Simulation summary

With HSE, we obtain for ZnPbHg2SeTe3 in #25 a computed lowest direct band-gap energy E_dir of 0.966 eV.
Experimentally, Lu3NbO7 (alloy, Fm-3m) has a band gap of 3.8 eV (absorption edge in optical transmission). Calculations on Lu3NbO7 (lutetium niobium oxide) in #63 with B3LYP yield a computed lowest direct band-gap energy E_dir of 4.731 eV.